RuMn4Hf5 (P4/mmm, tetragonal)
functional: DFT (PBEsol)
ΔH_f: -0.29 eV/atom

Na2HgGeS4 (I-42m)
functional: DFT (PBEsol)
CBM effective mass: 0.22 m_e

Pb3SnSeTe3 (R3m)
functional: DFT (PBEsol)
calculated bandgap: 0.31 eV

Heusler Fe2MnSi, -2% isotropic strain within the (001) plane
functional: DFT (PBEsol)
net magnetic moment μ: 0.75 μB/atom
experimental value: unstrained Fe2MnSi (Fm-3m): saturation moment per atom = 0.65 μB (magnetization)